- Sn5ZnO6 (Pm), sheet, 2 layers: LDA hole eff. mass (directional harmonic avg.) 1.664 mₑ
- BiSbSeTe₂ (P2/m, no. 10), two-dimensional (2D) nanosheet, layer count 3: r2SCAN+D3(BJ) hole eff. mass (directional harmonic avg.) 1.214 mₑ
- NaLiGa₂Te₄ (I4̄, no. 82): PBE hole eff. mass (directional harmonic avg.) 0.392 mₑ
- Zn₂Cd₂Se₂STe (Pmm2, no. 25): r2SCAN (remark: doubtful) hole eff. mass (directional harmonic avg.) 0.452 mₑ
- BiSbI6 (R3): PBEsol+D3 hole eff. mass (directional harmonic avg.) 1.247 mₑ
- Ga₂TeSe (P6₃mc, no. 186): rev-vdW-DF2 hole eff. mass (directional harmonic avg.) 0.191 mₑ
- In₂SeS (P6₃mc, no. 186), two-dimensional (2D) nanosheet, layer count 3: r2SCAN+D3(BJ) hole eff. mass (directional harmonic avg.) 4.153 mₑ
- ScAlO₃ (R3c, no. 161): PBE hole eff. mass (directional harmonic avg.) 1.103 mₑ, polycrystalline shear modulus in the Voigt-Reuss-Hill approximation 98.38 GPa, Young's modulus E in the Hill approximation 249.3 GPa, C11 363.6 GPa, C12 164.1 GPa, C13 89.65 GPa [experimental value: ScAlO3 (perovskite, Pnma): shear modulus = 140 GPa (isotropic aggregate)]
- SrPbHfTiO6 (I-4): mBJ (remark: doubtful) hole eff. mass (directional harmonic avg.) 1.237 mₑ
- CsRbAs₂O₄ (Pmc2₁, no. 26): PBEsol hole eff. mass (directional harmonic avg.) 3.433 mₑ, enthalpy of mixing ΔH_mix from the Pbcm end members RbAsO₂ and CsAsO₂ 5.006 meV atom⁻¹
- Ba3SrCa2Mo2O12 (P-4m2): PBE (remark: doubtful) hole eff. mass (directional harmonic avg.) 1.797 mₑ
- Cd₂In₂AlGaO₈ (C2/m, no. 12): revPBE+D3(BJ) (remark: doubtful) hole eff. mass (directional harmonic avg.) 1.440 mₑ
- Sb8S6TeSe5 (Pm): PBE+D3(BJ) hole eff. mass (directional harmonic avg.) 0.570 mₑ, enthalpy of mixing ΔH_mix from the P21/m end members Sb₄S₃Se₃ and Sb₄S₃Te₃ 1.644 meV atom⁻¹
- In6Se5S (Cm): PBE+D3(BJ) hole eff. mass (directional harmonic avg.) 0.121 mₑ
- Cd₃HgCl₅Br₃ (Cm, no. 8), two-dimensional (2D) nanosheet, layer count 1: PBE+D3(BJ) hole eff. mass (directional harmonic avg.) 0.904 mₑ
- SnSi₃O₈ (P2, no. 3): r2SCAN (remark: doubtful) hole eff. mass (directional harmonic avg.) 1.419 mₑ
- WMoS₂Se₂ (Pm, no. 6): LDA hole eff. mass (directional harmonic avg.) 0.864 mₑ
- La₃Y₃TaNbO₁₄ (P1, no. 1): PBE hole eff. mass (directional harmonic avg.) 1.950 mₑ
- HfGeSi₄N₈ (Pm, no. 6): PBEsol hole eff. mass (directional harmonic avg.) 1.222 mₑ
- Y4HfZr3O14 (R-3m): PW91 (remark: doubtful) hole eff. mass (directional harmonic avg.) 0.920 mₑ
- Li4PCl (R-3m): PBE (remark: doubtful) hole eff. mass (directional harmonic avg.) 0.501 mₑ
- rhombohedral CrBr₃: LDA hole eff. mass (directional harmonic avg.) 2.683 mₑ, maximum atom-resolved spin moment 2.774 μB [experimental value: ordered moment = 2.74 μB (rhombohedral layered, for Cr, 6 K, neutron powder diffraction)]
- Al3BiO6 (R3): PBEsol hole eff. mass (directional harmonic avg.) 1.680 mₑ, polycrystalline shear modulus in the Voigt-Reuss-Hill approximation 96.67 GPa, Young's modulus E in the Hill approximation 247.5 GPa, C11 358.9 GPa, C12 145.2 GPa, C13 94.39 GPa
- Sn3Ge5S3Se5 (Pm): rev-vdW-DF2 hole eff. mass (directional harmonic avg.) 0.367 mₑ